Simulation summary

Formula, Symmetry, Theory, Result, expt.
Ag2Si2O5, Ccc2, r2SCAN meta-GGA, density 4.48 g/cm³; energy above competing phases 68 meV/atom; cohesive energy 5.25 eV/atom, -
CdI, C2/m, r²SCAN+rVV10, net moment 0.00 μB per atom, -
MoO2Cl2, Fmm2, r2SCAN meta-GGA, density 3.00 g/cm³; energy above competing phases -45 meV/atom; cohesive energy 4.41 eV/atom, MoO2Cl2 (phase not stated): density = 3.31 g/cm³ (290 K)
NaInSi2O6, C2/c, an optimally tuned hybrid with spin-orbit coupling, calculated band gap 7.32 eV, -
NaLaBe4N4, P4/nbm, r2SCAN meta-GGA, volume 11.1 Å³ per atom, -
LuSb2O4Cl, P4/mmm, HSE06 hybrid DFT, calculated least direct gap 2.45 eV, -
cubic BaF2, Fm-3m, HSE06 hybrid DFT, calculated least direct gap 8.87 eV, smallest direct gap = 11.0 eV (far-UV reflectance)
Rb2SbF5, Cmcm, r2SCAN meta-GGA, net moment 0.00 μB per atom, -
LaYNiI, Pnma, r²SCAN+rVV10, volume 28.5 Å³ per atom, -
CsBa2Sn6, P-3m1, DFT (PBE), volume 38.7 Å³ per atom, -
YSnF7, Imm2, r2SCAN meta-GGA, net moment 0.00 μB per atom, -
RbMgH3, Pm-3m, r2SCAN meta-GGA, energy of formation -0.33 eV per atom, -